DFT results

r²SCAN+rVV10 predicts that GaF$_3$ [No. 182] has a cell volume per atom of 10.7 Å³ per atom. In experiments on GaF3 (R-3c), the volume is 11.77 Å³/atom (293 K, diffraction).
r²SCAN+U predicts that LaMnF6 [C2/c] has a cell volume per atom of 12.4 Å³ per atom.
DFT-r2SCAN gives ScGaHfO$_5$ [No. 36] a cell volume per atom of 12.7 Å³ per atom.
r²SCAN+rVV10 gives TaBF$_8$ [No. 2] a cell volume per atom of 12.7 Å³ per atom.
DFT-r2SCAN gives SrBeScBO$_5$ [No. 8] a cell volume per atom of 10.2 Å³ per atom.
DFT-r2SCAN gives Sr$_2$TeO$_5$ [No. 15] a cell volume per atom of 14.2 Å³ per atom.
DFT-r2SCAN gives CaMn$_3$Ge [No. 129] a cell volume per atom of 19.0 Å³ per atom.
DFT-r2SCAN gives V$_4$MnNiIrSn [No. 164] a cell volume per atom of 14.1 Å³ per atom.